Computed values

Within HSE06, yttrium aluminum garnet (Y3Al5O12) is found to have a calculated direct band gap of 6.29 eV, a calculated E_g (with SOC) of 6.28 eV, a ρ_calc of 4.57 g/cm³ and an E_hull (compound itself excluded from the hull) of -26 meV per atom. As measured, it has an optical gap of 6.5 eV (295 K, absorption onset), an optical gap of 6.4 eV (garnet, single crystal) and a density of 4.55 g/cm³ (garnet, specific gravity). Within revTPSS, a H interstitial defect in DyCu4Al8 (No. 139) (remark: 4f moments left out) is found to have a M_tot(host cell + one H atom) − M_tot(host cell) of 0.00 μB. Within r2SCAN, Mg2IrSn (F-43m) is found to have a volume of 17 Å³ per atom. Within r2SCAN, the (001) facet of CdIn2GeN4 (No. 121) (remark: may be polar) is found to have a surface energy per unit area of 1.9 J/m². Within r2SCAN, the (011) facet of LaCu5Sn (No. 62) is found to have an electron work function of 3.8 eV. thallium gallium telluride (No. 140) was studied in r2SCAN, where its ΔE for the lowest-energy site swap of two unlike atoms equals 1.66 eV. Within r2SCAN, the (10-1) facet of TiTa5C6 (No. 12) is found to have an electron work function of 3.5 eV. Ag2InGaTe2Se2 (C2) was studied in DD-r2SCANH with spin-orbit coupling, where its difference between the lowest direct and fundamental band gaps (E_dir − E_g) in DD-r2SCANH equals 0.00 eV. The (01-12) facet of V6Fe7 (No. 166) was studied in r2SCAN, where its surface energy per unit area equals 2.6 J/m². CaLaFeSnO6 (No. 7) was studied in HSE06, where its E_f equals -2.5 eV/atom. LiNi9O10 (P-1) was studied in r2SCAN, where its magnetic moment per atom equals 0.1 Bohr magnetons per atom. An Ag interstitial defect in hafnia (No. 29) was studied in r2SCAN, against HSE06's band edges, where its defect donor level below the conduction band edge equals 1.76 eV, its energy of the defect's acceptor level (E_VBM = 0) equals 4.33 eV and its trap depth of the deepest defect level, relative to the nearest band edge equals 1.76 eV.